Calculated properties

Compound; Symmetry; Case; Theory; Result; experiment
Fe; Im-3m; collinear AFM, moments changing sign from one (001) plane to the next; DFT (PBEsol); net magnetic moment μ 0.00 Bohr magnetons per atom; Fe (bcc, Im-3m): saturation moment per atom = 2.2 μB
ordered Sn0.5Si0.5O2; I4_1md; [001] axis strained uniaxially by +1%; DFT (PBE); "directional harmonic mean hole mass ⟨1/m_h*⟩⁻¹ 1.442 m_e; ΔE vs. the undeformed cell 1.330 meV/atom; σ_uniaxial (tensile > 0) 4.191 GPa"; -
B2Te5; I4/m; -; PET-MAD-S 1.6 (machine-learned potential); B_0 26 GPa; -
B4As3Sb; Cm; (001) plane strained biaxially by -2%; HSE06@PBE; calculated direct band gap 1.981 eV; -
HfZr2N3; C2/m; [001] axis strained uniaxially by -3%; DFT (PBEsol); volume per atom 11.5 Å³/atom; -
antifluorite K2O; Fm-3m; -0.8% uniaxial strain along [111]; DFT (PBEsol); "ΔE vs. the undeformed cell 0.125 meV/atom; σ_uniaxial (tensile > 0) -0.201 GPa"; -
rutile FeF2; -; -; WC; volume per atom 11.9 Å³/atom; volume = 12.17 Å³/atom (diffraction)
ZrTaSi4; C2/m; -; LAK; calculated electronic band gap 0.00 eV; -
Sr3Ca3Au2ZnHg; Amm2; (001) plane strained biaxially by +1.2%; DFT (PBEsol); "a 4.398 Å; unit cell dimension b 11.89 Å; lattice constant c 11.60 Å; ρ 5.709 g/cm^3; average nearest-neighbor distance 3.138 Å; shortest Au–neighbor distance in the first coordination shell 3.013 Å"; -
MgSnBi2; R3m; -; PET-MAD-S 1.6 (machine-learned potential); "modulus of rigidity (Hill average) 10.11 GPa; modulus of elasticity (Hill average) 27.18 GPa; single-crystal elastic constant C11 55.35 GPa; single-crystal elastic constant C12 31.44 GPa; single-crystal elastic constant C13 17.25 GPa; single-crystal elastic constant C33 34.20 GPa"; -
MgCd5O6; Cm; -; DFT (PBE); volume per atom 16.2 Å³/atom; -
Ti2AlN MAX phase; -; -; DFT (PBE); DOS within ~0.2 eV of E_F 0.477 states/eV per atom; -